crystal & space group & system & theory & remark & result & expt. \\
\hline
ferroelectric LiNbO3 & R3c & +0.5% biaxial strain in the (0001) plane & PBEsol & - & energy difference ΔE with respect to the unstrained lattice 0.222 meV atom⁻¹; average in-plane stress (tensile positive) 1.076 GPa & - \\
orthorhombic V3Li & Cmmm, No. 65 & - & HSE12s & - & computed band gap 0.00 eV & - \\
RbKHgP & P63mc & - & PET-OMat-S (machine-learned potential) & without LO-TO splitting & highest phonon wavenumber at q = 0 (without LO–TO splitting) 153 cm^-1 & - \\
rhombohedral AlV3O6 & R3, No. 146 & - & SOGGA & not the ground state & net magnetization 0.60 μB/atom & - \\
rock-salt CaTe & Fm-3m & - & LDA & - & average volume per atom 29.9 Å³/atom & volume = 31.93 Å³/atom (diffraction) \\
trigonal ordered ScIn0.5Ga0.5O3 & P-3m1, No. 164 & at a pressure of 3 GPa & G0W0+BSE & - & index of refraction at 589 nm (excitons included) 2.156 & - \\
CsKScBiS4 & P2/m & - & HSE06 & - & computed lowest direct band-gap energy E_dir 2.803 eV & - \\
orthorhombic ordered Cs0.5Rb0.25K0.25H & Cmmm, No. 65 & - & r²SCAN+D3(BJ) & - & E_mix (ref. Rb3KH4 and Cs3KH4, both Cmmm) 15.04 meV atom⁻¹ & - \\
TiV2Ir & F-43m & - & SevenNet-0 (machine-learned potential) & without LO-TO splitting & highest phonon wavenumber at q = 0 (without LO–TO splitting) 184 cm^-1 & - \\
cubic Sr8RuIr3 & Pm-3m, No. 221 & [111] axis strained uniaxially by +2% & rVV10 & - & DOS within ~0.4 eV of EF 0.789 states/eV per atom; energy difference ΔE with respect to the unstrained lattice 0.754 meV atom⁻¹; σ (uniaxial, tension positive) 0.410 GPa & - \\
half-Heusler TiIrAs & F-43m, No. 216 & (001) plane strained biaxially by +1%, remaining dimensions unchanged & r2SCAN & - & energy difference ΔE with respect to the unstrained lattice 3.869 meV atom⁻¹; average in-plane stress (tensile positive) 3.868 GPa & - \\
trigonal KIrTe2 & P-3m1, No. 164 & - & PBEsol & doubtful: two programs disagree under PBEsol & harmonic average of the effective mass of holes over crystal directions 1.338 mₑ & - \\
rhombohedral AlBAsSb & R3m, No. 160 & at a pressure of 8 GPa & TASK & - & DOS within ~0.2 eV of EF 0.225 states/eV per atom; ⟨vF⟩ 11.57 10⁵ m/s & - \\
cubic Y6InBiO2 & Fm-3m, No. 225 & [110] axis strained uniaxially by -0.5% & SCAN & - & DOS within ~0.2 eV of EF 0.894 states/eV per atom & - \\
NiAsTe & Pmn21 & - & TM & - & formation enthalpy -0.23 eV/atom & - \\
tetragonal AgIn5 & P4/mmm, No. 123 & - & HSE06 & - & average volume per atom 24.8 Å³/atom & - \\
cubic HfVF6 & Fm-3m, No. 225 & in the unit cell of HfNbF6 & PBEsol+DMFT & - & largest lasting magnetic moment of any d shell in the paramagnetic regime 2.969 μ_B; largest instantaneous d-shell magnetic moment 2.999 μ_B & - \\
tetragonal B2PAs & I-42d, No. 122 & uniaxial strain ∥ [110]: -4.5%, transverse dimensions constant & PBEsol+D3 & - & energy difference ΔE with respect to the unstrained lattice 32.65 meV atom⁻¹; σ (uniaxial, tension positive) -19.10 GPa & - \\
Zn6Te5Se & Cm & - & PET-MAD-S 1.6 (machine-learned potential) & - & average volume per atom 27.5 Å³/atom & - \\
YIrP & P-62m & - & PET-OMat-S (machine-learned potential) & - & elastic tensor component C44 60.88 GPa; νH 0.327; longitudinal wave velocity of the polycrystalline aggregate 4.828 km/s; transverse sound velocity vt of the polycrystalline aggregate 2.449 km/s; ΘD (elastic) 316.7 K & - \\
tetragonal ordered Ga0.2Al0.8P & I-4, No. 82 & biaxial ε∥ = +1%, (110) plane & TM & - & energy difference ΔE with respect to the unstrained lattice 1.962 meV atom⁻¹; average in-plane stress (tensile positive) 1.550 GPa & - \\
cubic AgMgRhH6 & F-43m, No. 216 & in the unit cell of NaMgRhH6 & r2SCAN & - & lowest zone-center optical phonon frequency (negative if imaginary) -366.4 cm^-1; ε∞ (isotropic average) 5.362; polarization-averaged long-wavelength refractive index 2.316; signed birefringence (nε − nω) 0.000 & - \\
Ge3N2 & R-3m & - & PET-OMat-S (machine-learned potential) & - & formation enthalpy 0.47 eV/atom & - \\
hexagonal ordered TaAs0.4P0.6 & P-6m2, No. 187 & - & r2SCAN & - & a 3.351 Å; unit-cell edge length c 16.86 Å; mass per unit volume 11.62 g cm⁻³; average distance from each atom to its closest neighbor 2.547 Å & - \\